Simulation summary

r²SCAN gives a neutral W monovacancy (VW) in WSrO4 (space group C2/c, #15) (supercell of 24 atoms) (remark: doubtful) a largest local spin magnetic moment μ_spin of 1.291 μB. r²SCAN+rVV10 gives CoTiO3 (space group R-3) a largest local spin magnetic moment μ_spin of 2.530 μB. As measured, it has an ordered moment of 3.08 μB (ilmenite, for Co, 1.5 K, neutron powder diffraction). PBEsol+U predicts that MnNaF4(001) surface (space group P21/c, #14) (11.2-Å-thick slab) has a largest local spin magnetic moment μ_spin of 3.787 μB. GGA-PBE gives Zr2CoNaF11 (space group C2/m, #12) a largest local spin magnetic moment μ_spin of 2.722 μB. GGA-PBE gives Cd on the Y site (CdY) (site 3 of 4) in InYN2 (space group Imm2, #44) (substituted fraction x = 1/8) a largest local spin magnetic moment μ_spin of 0.127 μB. PBE+U gives NiO (space group R-3m) a largest local spin magnetic moment μ_spin of 1.639 μB. In the lab, it shows an ordered moment of 2 μB (rhombohedral, for Ni, neutron diffraction). GGA-PBEsol predicts that NdLaO3 (space group P3m1, #156) has a largest local spin magnetic moment μ_spin of 3.038 μB. HSE gives TiNbO4 (space group P-421m) a largest local spin magnetic moment μ_spin of 0.398 μB. AM05 predicts that cubic Co3O4 has a largest local spin magnetic moment μ_spin of 2.118 μB. Experiment gives it an ordered moment of 3.02 μB (normal spinel, for Co). LDA gives a two-dimensional crystal of PtMnSe4 a largest local spin magnetic moment μ_spin of 2.941 μB. HSE gives Pr2O3(0001) surface (space group P-3m1, #164) (5.9-Å-thick slab) a largest local spin magnetic moment μ_spin of 1.899 μB. HSE03 gives a neutral Ga monovacancy (VGa) (site 6 of 6) in Ga6P5As (space group Cm, #8) (supercell of 36 atoms) a largest local spin magnetic moment μ_spin of 0.105 μB. GGA-PBE gives Cr3Na3GeO8 (space group P2/m, #10) a largest local spin magnetic moment μ_spin of 3.018 μB. GGA-PBEsol gives a neutral Nb monovacancy (VNb) in NbYO4 (space group P2/c, #13) (supercell of 24 atoms) (remark: doubtful) a largest local spin magnetic moment μ_spin of 0.753 μB. GGA-PBE predicts that GdN (space group Fm-3m) has a largest local spin magnetic moment μ_spin of 6.804 μB. When GdN (Fm-3m) is measured, the ordered moment is 7 μB (film, 79.4 nm, for Gd, SQUID saturation magnetisation). GGA-PBEsol gives MnRbSb (space group P4/nmm, #129) (biaxially strained by -1.5% in the ordered crystal's own (001) plane) a largest local spin magnetic moment μ_spin of 3.729 μB. Experiment gives unstrained MnRbSb (P4/nmm) an ordered moment of 4.22 μB (powder, for Mn, 9.9 K, neutron diffraction). r²SCAN gives Fe2MnO4 (space group I41/amd, #141) a largest local spin magnetic moment μ_spin of 4.122 μB. Measurements on Fe2MnO4 (spinel, Fd-3m) find an ordered moment of 4.6 μB (powder, for Mn, 4.2 K, mean over tetrahedral A site, about 81% Mn, rest Fe, neutron diffraction). GGA-PBE gives Mn2MgO4 (space group Fddd, #70) a largest local spin magnetic moment μ_spin of 3.789 μB. HSE gives a neutral Te monovacancy (VTe) (next to 5 Ge and 1 Sn) in SnGe3Se2Te2 (space group P1, #1) (supercell of 32 atoms) a largest local spin magnetic moment μ_spin of 0.000 μB. r²SCAN gives N substituting for O (site 2 of 4) in HfZrO4 (space group Pc) (12.5% N) (remark: doubtful) a largest local spin magnetic moment μ_spin of 0.519 μB. MS2 gives Co2Pd (space group P-3m1) (under -1% of biaxial strain in the (0001) plane ({111} on the underlying cubic axes)) a largest local spin magnetic moment μ_spin of 1.877 μB. PBEsol+D3 gives Si6CN7 (space group Pm, #6) (closely spaced dopants) a largest local spin magnetic moment μ_spin of 0.707 μB. mBJ predicts that a neutral Sb monovacancy (VSb) in Al4PAs2Sb (space group Pmm2, #25) (supercell of 32 atoms) (remark: doubtful: the result may have an error that comes from the set-up or the analysis) has a largest local spin magnetic moment μ_spin of 0.049 μB. r²SCAN gives a neutral Ga monovacancy (VGa) (site 4 of 5) in Ga5InN6 (space group P1, #1) (supercell of 24 atoms) a largest local spin magnetic moment μ_spin of 0.566 μB. GGA-PBE predicts that a neutral Ta vacancy in M'-YTaO4 (space group P2/c) (24-atom cell) (remark: doubtful) has a largest local spin magnetic moment μ_spin of 0.961 μB. LDA predicts that a neutral Ti vacancy (site 2 of 2) in Pb3Ti2SnO9 (space group P4mm) (30-atom cell) has a largest local spin magnetic moment μ_spin of 0.000 μB. LDA predicts that Cd4Sc4In4O15N (space group R3m, #160) has a largest local spin magnetic moment μ_spin of 0.457 μB. GGA-PBE predicts that a neutral N-on-C antisite in CaCN2 (space group R-3m) (32-atom cell) has a largest local spin magnetic moment μ_spin of 0.305 μB. GGA-PBE predicts that Cu6PtCo (space group P4/mmm, #123) has a largest local spin magnetic moment μ_spin of 1.529 μB. HSE predicts that α-VSr2O4(001) surface (space group I4/mmm, #139) (6.3-Å-thick slab) has a largest local spin magnetic moment μ_spin of 0.806 μB. r²SCAN gives N substituting for S (site 3 of 3) in Sn2S3Se (space group Imm2) (1 in 12) (remark: doubtful) a largest local spin magnetic moment μ_spin of 0.603 μB. rSCAN predicts that Ni4ZnMgO8 (space group I-4, #82) has a largest local spin magnetic moment μ_spin of 0.857 μB.